Calculated properties

With MACE-MPA-0 (machine-learned potential), we obtain for LiAl3 (I4/mmm) an average volume per atom of 16 Å^3/atom.
Calculations on LaFePtGe2 (I-4m2) with PBE yield an average volume per atom of 19 Å^3/atom.
With PBE, we obtain for Ba2Co6P5 (I4/mmm) an average volume per atom of 16 Å^3/atom.
With PET-OMat-S (machine-learned potential), we obtain for CoAuCu (P3m1) (at a pressure of 7.5 GPa) an average volume per atom of 13 Å^3/atom.
With PBE, we obtain for V3Co3C (Fd-3m) an average volume per atom of 11 Å^3/atom.
With r²SCAN, we obtain for low quartz (SiO2) an average volume per atom of 13 Å^3/atom. When SiO2 (P3221) is measured, the volume is 12.58 Å³/atom (298 K, diffraction).
Calculations on CuPt-ordered InGaSb2 (-1.6% (0001) biaxial strain) with PBE+D3(BJ) yield an average volume per atom of 32 Å^3/atom.
With WC, we obtain for LuScO3 (P3m1) an average volume per atom of 12 Å^3/atom.
Calculations on FeRhNi2 (P3m1) with PBE yield an average volume per atom of 12 Å^3/atom.
Calculations on 1T-RhTe2 with PBEsol yield an average volume per atom of 23 Å^3/atom. In the lab, RhTe2 (Pa-3) shows a volume of 22.27 Å³/atom (diffraction).
Calculations on Hf3SnO8 (P2/m) (at 3 GPa) with LAK yield an average volume per atom of 12 Å^3/atom.
With PET-OMat-S (machine-learned potential), we obtain for Mn2Ir2SnSi (Pmn21) (-1% biaxial strain in the (001) plane) an average volume per atom of 15 Å^3/atom.